GGA-PBEsol predicts that CdS2Se2Zn3 (space group R3m, No. 160) (remark: doubtful) has a static dielectric constant ε0 of 10.0.

PBE+D3(BJ) gives 2H-S2Sn (space group P-3m1, No. 164) (+3% biaxial strain in the (0001) plane) (remark: doubtful) a static dielectric constant ε0 of 17.4. Measurements on unstrained S2Sn (P-3m1) find a static permittivity of 17.8 (in the basal plane).